Calculations on TaNO (C2/m, No. 12) (+0.8% (100) biaxial strain) with HSE06 yield a lattice parameter along the a axis of 12.97 Å, a b-axis lattice constant of 3.884 Å, a cell length c of 6.760 Å, a calculated density of 8.656 g/cm3, a mean nearest-neighbour (NN) spacing of 1.946 Å and a minimum first-shell distance around O of 1.917 Å. As measured, TaNO (C2/m) has a = 12.931, b = 3.874, c = 6.698 Å (powder X-ray diffraction, on the paper's own axes).